compound	symmetry	system	method	remark	result	lab value
AlCuCl4	I-4	titanium dopant on an aluminum site (Ti_Al), 1 in 5	DFT-HSE06	doubtful	calculated widest gap near the Fermi level 2.555 eV	undoped AlCuCl4 (P-42c): optical gap 4.3 eV (powder, diffuse reflectance edge)
MnMoV2	Fm-3m	(110)-oriented surface, 8.3 Å film	DFT-HSE06	-	calculated band gap 0.00 eV	-
CdVO3	Pnma	(100) surface, 21.4 Å film	DFT-r2SCAN	-	largest spin moment on one atom 0.787 μB	-
Ga5Mn2	P4/mbm	(100)-oriented surface, 4.3 Å film	r²SCAN+rVV10	doubtful	spin polarisation near the Fermi level -10.67 %	-